DFT results

Within r2SCAN, InGa5P4As2 (#1) is found to have an electron effective mass of 0.11 m0.
Mg4S2SeTe (#160) was studied in PBEsol (remark: without LO-TO splitting), where its highest optical phonon frequency at Γ equals 374 1/cm.
YZrPd2 (#38) was studied in PET-MAD-S 1.6 (machine-learned potential), where its wavenumber of the lowest-lying optical phonon at the Brillouin zone centre (negative if imaginary) equals 94.57 1/cm.
Within PBEsol, SnGe6Pb (#160) is found to have an enthalpy of formation of 0.14 eV/atom.
Within HSE06, CaCd3Al (I4mm) (at 2 GPa) is found to have a theoretical E_gap of 0.00 eV.
CaSr3S4 (#123) was studied in PBEsol, where its enthalpy of formation equals -2.19 eV/atom.
Within HSE06, AgCdInS3 (#8) is found to have a theoretical E_gap of 1.27 eV.
MgCdZn2Te3S (#8) was studied in optPBE-vdW, where its cell volume per atom equals 29.8 A^3/atom.
Within r²SCAN+rVV10, Ba3Lu4O9 (R-3) is found to have a cell volume per atom of 16.0 A^3/atom. Experiment gives Ba3Lu4O9 (R3) a volume of 16.24 Å³/atom (diffraction).
MgAl2Se4 (#121) (+1.5% (001) biaxial strain) was studied in PBEsol, where its wavenumber of the lowest-lying optical phonon at the Brillouin zone centre (negative if imaginary) equals 87.47 1/cm, its mean electronic dielectric constant ε∞ equals 5.755, its mean long-wavelength refractive index equals 2.399 and its ne − no equals -0.088.
YCuZnAl2 (#107) was studied in r2SCAN, where its cell volume per atom equals 17.6 A^3/atom.
Within PBEsol, Sr2GaPO6 (#225) is found to have an enthalpy of formation of -2.46 eV/atom.
Within N12-SX, TeSeO6 (#148) (-1.2% uniaxial deformation along [0001]) is found to have a theoretical E_gap of 2.73 eV.
Within PBEsol+SOC, KSmSe2 (R-3m) is found to have a theoretical E_gap of 0.00 eV.
Within HISS, NiAgIn4 (#123) (external pressure of 6 GPa) is found to have a cell volume per atom of 20.1 A^3/atom.
Ga5AlP4Sb2 (#25) (-1.5% (001) biaxial strain) was studied in MACE-MPA-0 (machine-learned potential) (remark: without LO-TO splitting), where its highest optical phonon frequency at Γ equals 402 1/cm.
Within r2SCAN, wurtzite beryllium oxide (#186) (+1% uniaxial deformation along [11-20]) is found to have a strain averaged over the two transverse directions of -0.188 %.
PoAlGaS4 (#82) was studied in PBEsol, where its bulk modulus K equals 21 GPa.
Within r2SCAN, SnSiGe2 (#12) is found to have a wavenumber of the lowest-lying optical phonon at the Brillouin zone centre (negative if imaginary) of 52.17 1/cm.
Within HSE06, CoGa2Se4 (I-42m) is found to have a net magnetic moment μ of 0.00 Bohr magnetons per atom.
Within PBEsol, Ba2Au3Si (Pmm2) is found to have a wavenumber of the lowest-lying optical phonon at the Brillouin zone centre (negative if imaginary) of 50.59 1/cm.
Within rVV10, Sn2ZrTiS4Se4 (#12) is found to have an enthalpy of formation of -0.81 eV/atom.
Within HSE06, Ge3Sc2SeTe5 (R3m) is found to have a theoretical E_gap of 0.00 eV.
HfTi3Ga4Sb4 (#107) was studied in r2SCAN, where its enthalpy of formation equals -0.34 eV/atom.